SevenNet-l3i5 (machine-learned potential) predicts that Au2AgSn3In2 in P-4m2 has a volume of 23.5 Å³/atom.
r²SCAN predicts that Ga₂SSe₂ in Cc, no. 9 has a static dielectric constant of 10.1.
r²SCAN predicts that BaCaMo₂O₈ in I-4, no. 82 has a formation energy of -2.77 eV/atom.
HSE gives ScTiSi in P4/nmm, no. 129 a volume of 18.0 Å³/atom.
GGA-PBEsol predicts that RbIn₂TlSe₄ in P-6m2, no. 187 (ε_biax = -2% in the (10-10) plane) (remark: doubtful) has a mean electronic relative permittivity of 9.777 and a long-wavelength refractive index (mean over directions) of 3.127.
r2SCAN+D3(BJ)-ATM gives Sr₂Y₃ScO₈ in Pmn2₁, no. 31 a hole mass (harmonic mean over directions) of 2.684 m_e.
GGA-PBEsol gives K₂TeBr₄I₂ in I4/m, no. 87 (under biaxial strain of +3% in the (001) plane, other dimensions fixed) a lowest optical phonon at the zone centre (negative if imaginary) of 13.73 cm⁻¹, a mean electronic relative permittivity of 4.308, a long-wavelength refractive index (mean over directions) of 2.076 and a birefringence (extraordinary less ordinary index) of 0.184.
r²SCAN gives ScCuSTe in C2/m an electron effective mass of 0.99 m_e.
GGA-PBEsol gives Na₂SnZrSe₂S₂ in P2/m, no. 10 a formation energy of -1.14 eV/atom.
r²SCAN predicts that CdHg₄Se₄Te in Imm2, no. 44 has a volume of 30.6 Å³/atom.
rev-vdW-DF2 gives SiTe in Cmc2₁, no. 36 (ε_biax = -3% in the (010) plane) a volume of 27.5 Å³/atom.
r²SCAN predicts that HfMoB4 in Immm has an electron-phonon coupling constant λ of 0.642 and an electrons' mean free path at 300 K of 6.416 nm.
r2SCAN+D3(BJ) gives Fr2AsOClF4 in I4mm (remark: doubtful: it includes the strain energy of another functional's geometry) an energy of mixing from Fr2AsOF5 and Fr2AsOCl5 in the I4mm structure of 31.14 meV/atom.
HSE12 gives ZnCN2 in R-3m a calculated band gap of 3.78 eV. In the lab, ZnCN2 (I-42d) shows a band gap of 4.32 eV (indirect gap).
LAK predicts that La3YNi4 in Cm (remark: doubtful: it includes the strain energy of another functional's geometry) has a formation energy of -0.20 eV/atom.
EAM (force field) predicts that CoMo3 in Immm (-0.5% uniaxial strain along [001]) has an energy relative to the unstrained cell of 0.274 meV/atom and a uniaxial stress, positive in tension of -1.166 GPa.
r2SCAN+D4+SOC gives phi-AgIn2 in I4/mcm (-3% biaxial strain in the (110) plane) (remark: doubtful) an energy relative to the unstrained cell of 5.147 meV/atom.
r²SCAN predicts that Zr₅Si in Cmmm, no. 65 has a density of states within about 0.2 eV of the Fermi level of 1.256 states/eV per atom, a Drude plasma energy (mean over directions) of 3.036 eV and a resistivity times mean free path, ρλ (mean over directions) of 13.85 10⁻¹⁶ Ω m².
PET-OMAD-S (machine-learned potential) gives CdHgZn2S4 in I-4 a shear modulus (Hill average) of 24.34 GPa, a Young's modulus (Hill average) of 65.18 GPa, an elastic constant C11 of 87.33 GPa, an elastic constant C12 of 58.63 GPa, an elastic constant C13 of 57.71 GPa and an elastic constant C33 of 84.38 GPa.
HSE predicts that InGa2 in I41/amd has a calculated band gap of 0.00 eV.
r2SCAN+SOC gives Na₂SrPbCl₆ in R3, no. 146 a volume of 28.6 Å³/atom.
r²SCAN predicts that Ir has a lattice constant a of 3.845 Å, a density of 22.46 g/cm³, a mean distance to the nearest neighbour of 2.719 Å, a shortest distance from Ir to its first shell of neighbours of 2.719 Å and a longest distance from Ir to its first shell of neighbours of 2.719 Å. As measured, it has a = 3.83 Å (fcc, 298 K) and a density of 22.5 g/cm³ (given as specific gravity).
HSE predicts that In₃GaS₃Se₃ in R3, no. 146 has a formation energy of -0.56 eV/atom.
GGA-PBEsol gives Sr₂ZrPbO₆ in P2₁/c, no. 14 a transverse speed of sound in a polycrystal of 3.228 km/s and an elastic Debye temperature of 443.6 K.